Calculated properties

Cl6KMnNp (P-31c); r2SCAN+U; formation energy: -2.11 eV/atom
GaMg2Sr (P4/nmm); r²SCAN; formation energy: -0.24 eV/atom
V3W4Mo4 (C2/m); r²SCAN; formation energy: -0.09 eV/atom
C14H12N6S2 (P-1); r2SCAN+rVV10; formation energy: 0.08 eV/atom
Pt2Si2Zr (P4/nmm); r²SCAN; formation energy: -0.97 eV/atom
Br5FeKSr (C2/c); r2SCAN+U+rVV10; formation energy: -1.66 eV/atom
PmPr2S6Tl3 (C2/m); r2SCAN+rVV10; formation energy: -1.67 eV/atom
Ca6PdIn5 (Immm); r²SCAN; formation energy: -0.57 eV/atom
Ni2ScSi2 (I4/mmm); r²SCAN; formation energy: -0.81 eV/atom
CeCl6Tl2 (P21/c); r2SCAN+rVV10; formation energy: -1.84 eV/atom
CsO5OsSr2 (Immm); r²SCAN; formation energy: -2.19 eV/atom
C30H18F12N6P2RhS6 (C2/m); r2SCAN+rVV10; formation energy: -0.49 eV/atom
Bi2O5Pd (Pnma); r²SCAN; formation energy: -0.91 eV/atom
Cl4GaZn (P-1); r2SCAN+rVV10; formation energy: -1.26 eV/atom
Mg2CoIn (Cmcm); r²SCAN; formation energy: 0.06 eV/atom
Al8Hf3W (R3m); r²SCAN; formation energy: -0.34 eV/atom
AuGe5La8 (I-4); r²SCAN; formation energy: -0.92 eV/atom
Si2W2Y (I4/mmm); r²SCAN; formation energy: -0.40 eV/atom
Br7Cu2Pb2 (C2/m); r2SCAN+rVV10; formation energy: -0.67 eV/atom
FeAm2SbO7 (Imma); r2SCAN+U; formation energy: -2.52 eV/atom
BaTe (P63/mmc); r2SCAN+rVV10; formation energy: -2.04 eV/atom; vs lab value: BaTe (Fm-3m): formation enthalpy = -269.6 kJ/mol
FHo3O10Si3 (P21/c); r²SCAN; formation energy: -3.59 eV/atom
GaO8Sb2Tl (Cmmm); r²SCAN; formation energy: -1.47 eV/atom
rocksalt PbSe (Fm-3m); r2SCAN+rVV10; formation energy: -0.67 eV/atom; vs lab value: formation enthalpy = -99.26 kJ/mol (powder, oxide-melt solution calorimetry)